Computed values

1. Nb₅Mn (P4/mmm, tetragonal): GGA-PBEsol bulk modulus 196 GPa
2. VMoSi₄ (Cmme, orthorhombic): r²SCAN bulk modulus 202 GPa
3. Sr₈Cd₂In₂SnSi₃ (Fmm2, orthorhombic): PET-OMAD-S (machine-learned potential) bulk modulus 32 GPa
4. Ti4Fe2As3 (Amm2): GGA-PBEsol bulk modulus 168 GPa
5. Bi₅SbS₄Te₅ (P3m1, trigonal): PET-OMat-S+D3(BJ) (machine-learned potential) bulk modulus 39 GPa
6. Li₂HfBr₆ (P-31m, trigonal): SevenNet-0+D3(BJ) (machine-learned potential) bulk modulus 16 GPa
7. YSiGeTaO8 (I-4m2): GGA-PBEsol bulk modulus 204 GPa
8. ScSbSe3 (P21/m): rVV10 bulk modulus 35 GPa
9. Zn6Sb3AsO12 (Pc): SevenNet-0+D3(BJ) (machine-learned potential) bulk modulus 23 GPa
10. rhombohedral barium metatitanate: HSE bulk modulus 108 GPa; vs lab value: bulk modulus 124 GPa (rhombohedral perovskite, 175 K, high-pressure neutron powder diffraction)
11. La₃Cu₂Zn₇ (C2/m, monoclinic): MACE-MPA-0 (machine-learned potential) bulk modulus 61 GPa
12. CrNi₄ (I4/m, tetragonal): MEAM (force field) bulk modulus 187 GPa
13. Sr₂TeH₂ (I4/mmm, tetragonal): PET-OMAD-S+D3(BJ) (machine-learned potential) bulk modulus 40 GPa
14. Sr₂ZnHg₂Al (P-6m2, hexagonal): PET-MAD-S 1.6 (machine-learned potential) bulk modulus 38 GPa
15. Fr₂Na₃I₅ (C2/m, monoclinic): r²SCAN bulk modulus 12 GPa
16. HfTi₃Ni₄Si₄ (P-43m, cubic): GGA-PBEsol bulk modulus 169 GPa